Benchmark for C5H7N11O6 (P-1)

Volume
- calculated, PET-OMAD-S+D3(BJ) (machine-learned potential): 9.93 Å³/atom
- calculated, HSE06+D3(BJ): 10.18 Å³/atom
- calculated, rVV10: 9.796 Å³/atom
- calculated, SCAN+rVV10: 9.402 Å³/atom
- calculated, r²SCAN+D3(BJ): 9.745 Å³/atom
- calculated, r²SCAN+rVV10: 9.5 Å³/atom
- lab: 9.97 Å³/atom (150 K, diffraction)